According to GGA-PBEsol, PbCd5Se5Te (Cm, No. 8) has a volume per atom of 30 Å3/atom.

At the PBE+D3(BJ) level, NbF5 (I4/m, No. 87) shows a volume per atom of 15 Å3/atom. As measured, NbF5 (C2/m) has a volume of 14.72 Å³/atom (diffraction).

According to DFT-LDA, β-Ti has a volume per atom of 16 Å3/atom. Experimentally, it has a volume of 17.68 Å³/atom (298 K, diffraction).

At the GGA-PBEsol level, TaP (P-6m2) shows a volume per atom of 15 Å3/atom.

According to GGA-PBE, HfTiO4 (Pmmn) (at 5 GPa) has a volume per atom of 10 Å3/atom.

According to SevenNet-0 (machine-learned potential), rhombohedral LaFeO3 (R-3c) (at 6 GPa) has a volume per atom of 12 Å3/atom. Experimentally, LaFeO3 (Pnma) at ambient pressure has a volume of 12.11 Å³/atom (diffraction).

According to GGA-PBEsol, Cs2SnCl3I3 (R3m, No. 160) has a volume per atom of 38 Å3/atom.

According to revPBE, In2AlGaO6 (R3, No. 146) (under biaxial strain of -1% in the (0001) plane) has a volume per atom of 11 Å3/atom.